At the r²SCAN level, Al$_{2}$Se$_{3}$ (Cc) shows an electron Fröhlich coupling constant α of 0.69, an E$_{b}$ of the large electron polaron of 24.0 meV, an electron large-polaron effective mass of 0.275 m_e, a Fröhlich α$_{h}$ of 1.66, a Fröhlich polaron binding energy for holes of 60.3 meV and a phonon-renormalized hole mass (Fröhlich polaron) of 1.966 m_e. At the r²SCAN level, Rb2TiSi6O15 (Cc) shows a mean atomic volume of 14.3 Å3/atom. In the lab, it shows a volume of 14.15 Å³/atom (diffraction). According to r2SCAN+U+rVV10, CaMnSi2O6 (C2/c) has a ρ of 3.59 g/cm^3. As measured, it has a density of 3.56 g/cm³ (johannsenite). At the r²SCAN level, ZrPd$_{5}$Si (P4/mmm) shows a ρ of 9.86 g/cm^3, an energy relative to competing phases of -16 meV atom⁻¹, a cohesive energy E$_{c}$ of 5.20 eV per atom and an electronic DOS g(E$_{F}$) of 0.25 per eV per atom.